First-principles data

- Na2MnFeF6 in C2/m: PBE (remark: not the ground state) mean atomic volume 12.6 Å^3/atom
- ordered Cs0.5Na0.5Cl in #166, +3% (0001) biaxial strain: LDA mean atomic volume 29.4 Å^3/atom
- HfZrO4 in Pmmn: PBE+U mean atomic volume 11.5 Å^3/atom
- ordered Ga0.5Al0.5N in #160, ordered R3m structure with 12% unlike-atom pairs: r2SCAN mean atomic volume 10.9 Å^3/atom
- ScH3O3 in #176: PBEsol mean atomic volume 7.5 Å^3/atom
- Nb in Im-3m, -1.5% biaxial strain in the (001) plane: PBEsol mean atomic volume 17.2 Å^3/atom [expt.: unstrained Nb (Im-3m): volume 18.07 Å³/atom (diffraction)]
- MoW2Se9 in #65: PBEsol mean atomic volume 31.8 Å^3/atom
- ordered Sc0.5In0.5N in #166: PBE mean atomic volume 12.4 Å^3/atom
- Al8Cr4Pr in #139: PBE mean atomic volume 15.9 Å^3/atom
- V2W in #227: PBE mean atomic volume 14.3 Å^3/atom
- Pt2VSi3 in #26: PET-OMAD-S (machine-learned potential) mean atomic volume 14.1 Å^3/atom
- Ga2TaScAs2 in #22: PBEsol mean atomic volume 16.6 Å^3/atom
- ordered CdS0.25Se0.25Te0.5 in #6: r2SCAN+rVV10 mean atomic volume 24.7 Å^3/atom
- IrPdNi2Si2Ge2 in Pm: PBEsol mean atomic volume 13.8 Å^3/atom
- ZrTe2 in Fd-3m: PBEsol mean atomic volume 29.8 Å^3/atom
- ordered Mg0.75Cd0.25 in #221: CHGNet 0.3.0 (machine-learned potential) mean atomic volume 22.0 Å^3/atom
- Cd3Zn4O7 in Imm2: SevenNet-0 (machine-learned potential) mean atomic volume 14.2 Å^3/atom
- ZrHfSi3 in #9, -3.6% (001) biaxial strain: PBE mean atomic volume 16.3 Å^3/atom
- SrCaCd4P4 in C2/m: PET-OMAD-S (machine-learned potential) mean atomic volume 22.4 Å^3/atom
- ordered Mg0.25Zn0.75O in #25, [100] axis strained uniaxially by -1.6%: PBEsol mean atomic volume 11.8 Å^3/atom
- Fe6PdNi in P4/mmm, -1.5% biaxial strain in the (001) plane: EAM (force field) (remark: doubtful: it relaxed to a cell whose proportions differ from the given one's by over 8%) mean atomic volume 11.9 Å^3/atom
- NiPtMnFe3 in #99: PBEsol (remark: doubtful) mean atomic volume 11.6 Å^3/atom
- HfTi3O8 in Cmmm, +2% uniaxial strain along [100]: PET-OMAD-S (machine-learned potential) mean atomic volume 11.0 Å^3/atom
- beta-quartz SiO2, -3% (0001) biaxial strain: BKS (force field) mean atomic volume 13.5 Å^3/atom [expt.: unstrained SiO2 (P6222): volume 13.23 Å³/atom (diffraction)]